First-principles data

According to PBEsol, alpha-silicon nitride has a mean atomic volume of 10.5 Å^3/atom. Measurements on it find a volume of 10.49 Å³/atom (diffraction). According to LDA, trigonal copper tin aluminum sulfide (CuSnAl₂S₅) [#156] (external pressure of 4 GPa) has a mean atomic volume of 16.7 Å^3/atom.